Simulation summary

| Crystal | Space group | Case | Theory | Mean atomic volume [Å³ per atom] | experimental value |
|---|---|---|---|---|---|
| Ru₀.₇₅Fe₀.₂₅Al₆ | No. 63 | random solid solution | r2SCAN | 15.3 | - |
| rhombohedral PaHSe₂ | No. 160 | - | r2SCAN+rVV10 | 21.6 | - |
| monoclinic IrSiTe | No. 14 | - | r2SCAN | 19.4 | - |
| monoclinic Sr₂Co(BO₃)₂ | No. 12 | - | r2SCAN+U | 11.4 | - |
| beta-lanthanum scandium borate | No. 155 | - | r2SCAN | 11.1 | LaSc3(BO3)4 (Cc): volume 11.10 Å³/atom (diffraction) |
| Ni₀.₇₅Fe₀.₂₅WO₄ | No. 13 | random solid solution | r2SCAN+U | 10.8 | - |
| MgAlRhO₄ | No. 227 | random solid solution | r2SCAN | 10.3 | - |
| La₂Sb₀.₅Bi₀.₅ | No. 139 | random solid solution | r2SCAN+rVV10 | 33.2 | - |
| triclinic K₂AgSbCl₈ | No. 2 | - | r2SCAN+rVV10 | 27.5 | - |
| Ni0.25Pd0.75Ge | Pnma | random alloy | r2SCAN | 15.5 | - |
| V₀.₇₅Pd₀.₂₅F₃ | No. 15 | random solid solution | r2SCAN+U | 12.8 | - |
| rhombohedral BaMo₂(PO₄)₃ | No. 167 | - | r2SCAN | 14.2 | volume 13.52 Å³/atom (diffraction) |
| β-copper(I) iodide | No. 164 | - | r2SCAN+rVV10 | 26.2 | CuI (F-43m): volume 27.74 Å³/atom (diffraction) |
| rhombohedral Ba₃Au₂ | No. 166 | - | r2SCAN+rVV10 | 43.1 | - |
| monoclinic AlTeSe₄ | No. 10 | - | r2SCAN+rVV10 | 24.8 | - |
| Sr₀.₂₅Ca₀.₇₅V₃O₇ | No. 62 | random solid solution | r2SCAN+U | 13.2 | - |